DFT results

Bi2O2Te (bismuth oxytelluride) in I4/mmm, +0.8% (110) biaxial strain / r2SCAN / lattice strain perpendicular to the (110) planes: -0.470 %
Cs2RbKClF3 in Pm / PBEsol / transverse elastic wave velocity in the polycrystal: 1.360 km s⁻¹ / elastic-constant Debye temperature T_D: 149.1 K
MgZrIrIn in F-43m / r2SCAN / c44: 96.72 GPa / Poisson's ratio from the Hill-averaged bulk and shear moduli: 0.328 / longitudinal wave speed c_L in a polycrystal: 4.678 km s⁻¹ / transverse elastic wave velocity in the polycrystal: 2.364 km s⁻¹ / elastic-constant Debye temperature T_D: 301.4 K
La2S3 (lanthanum sesquisulfide) in P-3m1 / HSE06 / calculated energy gap: 3.18 eV [experiment: La2S3 (phase not stated): band gap 2.91 eV]
Mg2GeS4 in Fd-3m / SevenNet-0+D3(BJ) (machine-learned potential) (remark: without LO-TO splitting) / maximum zone-center phonon frequency (no LO-TO splitting): 380 cm-1
SrPtAuZn in R3m / HISS+SOC / calculated energy gap: 0.00 eV
In2GaAlSe4 in C2, +3% (001) biaxial strain / HISS / calculated smallest valence-to-conduction band gap at the same k-point: 2.423 eV
MoAs (molybdenum monoarsenide) in P-6m2 / r2SCAN / compression modulus: 196 GPa
Ti4Fe in I4/m, +0.8% biaxial strain in the (001) plane / MACE-MPA-0 (machine-learned potential) / strain energy per atom: 1.327 meV per atom / average in-plane stress (tensile positive): 1.736 GPa
Sc2InGa2N5 in C2/m / HISS / calculated energy gap: 3.79 eV
Cu2ZnPbSe4 in I-4 / r2SCAN / a: 5.758 Å / lattice parameter c: 11.54 Å / volumetric mass density: 6.210 g/cm³ / average nearest-neighbor distance: 2.452 Å / d_min(Se–first shell): 2.401 Å / longest center-to-vertex distance in the Se coordination polyhedron: 2.726 Å
Mn5Al in P4/mmm / r2SCAN (remark: doubtful) / lowest q = 0 optical phonon frequency ν_opt (minus sign if imaginary): -148.1 cm-1
B7N2P4As in R3m / r2SCAN / calculated smallest valence-to-conduction band gap at the same k-point: 0.725 eV
CaLa2VO6 in R-3 / PBEsol+U / maximum site-projected spin moment: 0.946 Bohr magnetons
Al2B2AsBi3 in C2 / r2SCAN / lowest q = 0 optical phonon frequency ν_opt (minus sign if imaginary): 63.54 cm-1
Ca2AuO2Br in R-3m / BEEF-vdW / compression modulus: 55 GPa
BeLi2SnS4 in I-4 / PET-OMat-S (machine-learned potential) / cell volume per atom: 20.0 Å³ per atom
Cd5ZnS4Se2 in P3m1 / PBEsol / cell volume per atom: 24.9 Å³ per atom
ScN (scandium nitride) in R3m / r2SCAN / lowest q = 0 optical phonon frequency ν_opt (minus sign if imaginary): 88.42 cm-1 / average electronic part of the relative permittivity: 6.062 / long-wavelength refractive index n_∞ averaged over polarisation directions: 2.462 / birefringence n_∥ − n_⊥ relative to the optic axis: 0.046 [experiment: ScN (Fm-3m): electronic permittivity 8.3 (film, spectroscopic ellipsometry), refractive index 2.46]
SrBa3S4 in P4/mmm / PBEsol / elastic-constant Debye temperature T_D: 268.5 K
Al2AsSb in C222 / optB88-vdW / cell volume per atom: 26.6 Å³ per atom
CdGaAsSe in R3m / MVS / electron effective mass m*: 0.11 m₀
RhCo3Pt2 in P2/m / PBEsol / D(E) averaged from about 0.2 eV below to about 0.2 eV above E_F: 1.302 states/eV per atom / spin polarisation of the electronic states near the Fermi level: -39.29 % / arithmetic mean of the Voigt and Reuss shear moduli: 122.7 GPa / Hill Young's modulus E_H: 315.4 GPa / maximum site-projected spin moment: 1.833 Bohr magnetons / Poisson's ratio from the Hill-averaged bulk and shear moduli: 0.285
CsNa2As in R-3m / r2SCAN / heat of formation: -0.49 eV per atom